1. lead(II) oxide, 2D slab: LDA electron affinity χ 2.37 eV
2. indium gallium aluminum nitride (In3GaAl2N6) in Cm: MACE-MPA-0 (machine-learned potential) bulk modulus K 135 GPa
3. ScGe2SbTe5 in P3m1: LDA hole conductivity effective mass (directional harmonic mean) 0.135 mₑ
4. Ba2GdTl10In intermetallic in Immm: PBE+U lattice parameter a 4.931 angstrom, unit-cell parameter b 12.69 angstrom, lattice constant c 14.49 angstrom
5. zinc-blende magnesium selenide in F-43m: PBEsol formation energy per atom -1.21 eV per atom; vs experiment: MgSe (phase not stated): formation enthalpy -272.9 kJ/mol
6. ordered Sn0.25Si0.25Ge0.5O2 in P2/m, [001], [010] shear strain component = +1.12%: rigid-ion Morse (force field) min. optical phonon freq. at Γ (imag. as negative) -118.0 cm-1
7. copper mercury carbide (Cu3HgC) in Pm-3m, +2.4% equibiaxial strain in (001), other strain components zero: MACE-MPA-0 (machine-learned potential) strain-induced change in total energy 10.99 meV per atom, average in-plane normal stress (+ tensile, − compressive) 5.322 GPa
8. gold: PBE density of states within about 0.2 eV of the Fermi energy 0.292 states/eV per atom, mean carrier speed at the Fermi energy 13.27 10⁵ m/s, GH 18.49 GPa, modulus of elasticity (Hill average) 53.13 GPa, elastic constant C11 154.8 GPa, elastic constant C12 133.1 GPa; vs experiment: shear modulus 29 GPa, Young's modulus 77 GPa (293 K), C11 186 GPa (single crystal, 298 K, adiabatic), C12 157 GPa (single crystal, 298 K, adiabatic)
9. Sr2PbO4-type cadmium stannate: RPBE average electron effective mass 0.11 mₑ; vs experiment: Cd2SnO4 (phase not stated): electron mass 0.22 m_e (film, 2.8e+20 carriers per cm³, degenerate n-type, varies with carrier density)
10. titanium orthosilicate in P-3m1, under 4 GPa: r2SCAN lattice parameter a 5.352 angstrom, lattice constant c 9.449 angstrom, calculated density 1.983 g/cm3, mean nearest-neighbor separation 1.671 angstrom, shortest Ti nearest-neighbour distance 1.755 angstrom, longest Ti bond length in the first coordination shell 1.804 angstrom
11. Ti2CN in P3m1: LAK (remark: doubtful: it includes the strain energy of another functional's geometry) energy relative to the P-3m1 ordering -14.39 meV per atom
12. rock-salt CrN in Fm-3m: PBEsol (remark: not the ground state) cell volume per atom 8.3 Å^3/atom; vs experiment: volume 8.92 Å³/atom (diffraction)
13. ordered Ga0.5Al0.5N in P4/mmm, -3% [001] uniaxial strain, lateral dimensions fixed: HSE06@PBE calculated band-gap energy 2.43 eV
14. Pb5HgS3Te3 in P3m1: r2SCAN formation energy per atom -0.33 eV per atom
15. FePdB2 in Amm2: PET-OMat-S (machine-learned potential) bulk modulus K 221 GPa
16. In2NP in P-4m2: PET-OMAD-S (machine-learned potential) cell volume per atom 20.0 Å^3/atom